Computed values

Experiment gives undoped B (phase not stated) a band gap of 1.5 eV (0 K). PBE0 gives the point defect Be_B (6-fold site) in α-elemental boron (dopant: Be, 2.08%) (remark: doubtful) a calculated maximum gap around the Fermi energy of 1.283 eV and a calculated E_gap (HOMO-LUMO) of 1.283 eV.
When undoped MgCu2SiS4 (orthorhombic, Pmn21) is measured, the band gap is 3.2 eV. M08-SO gives the point defect Se_S (site 2 of 3) in MgCu2SiS4 (space group #31) (1 in every 16 substituted) a calculated maximum gap around the Fermi energy of 5.236 eV and a calculated E_gap (HOMO-LUMO) of 5.236 eV.
HISS gives YTlSSe (space group #186) a calculated maximum gap around the Fermi energy of 2.073 eV and a calculated E_gap (HOMO-LUMO) of 2.073 eV.
Experiment gives undoped CuGeO3 (orthorhombic chain germanate, Pmma) a band gap of 3.5 eV (optical absorption). HSE12s gives the point defect Te_Ge in orthorhombic copper metagermanate (1 in every 6 substituted) (remark: not the ground state) a calculated maximum gap around the Fermi energy of 2.998 eV, a calculated E_gap (HOMO-LUMO) of 2.998 eV, a total spin magnetic moment of the cell of 6 μB and a maximum site-projected spin moment of 0.836 μB.
In experiments on Ni2SiO4 (Pnma), the ordered moment is 2.03 μB (for Ni, 2 K, neutron powder diffraction). DD-RSH-CAM predicts that Ni2SiO4 (space group Fd-3m) has a calculated maximum gap around the Fermi energy of 6.185 eV, a calculated E_gap (HOMO-LUMO) of 6.185 eV and a maximum site-projected spin moment of 1.840 μB.
As measured, undoped ZnSnAs2 (I-42d) has a band gap of 0.7 eV (polycrystal, thermal gap from Arrhenius slope of high-temperature conductivity). HSEsol gives the point defect W_Zn in chalcopyrite zinc tin diarsenide (space group #122) (dopant: W, 10%) a calculated maximum gap around the Fermi energy of 0.506 eV and a calculated E_gap (HOMO-LUMO) of 0.379 eV.
LAK predicts that the point defect Sn_Al in Mg2AlBiO6 (space group #146) (1 in every 4 substituted) has a calculated maximum gap around the Fermi energy of 2.733 eV and a calculated E_gap (HOMO-LUMO) of 0.000 eV.
AM05 predicts that Sb substituting for Ge in SrZrGe2O7 (space group C2) (1 in 6) has a calculated maximum gap around the Fermi energy of 1.820 eV and a calculated E_gap (HOMO-LUMO) of 0.349 eV.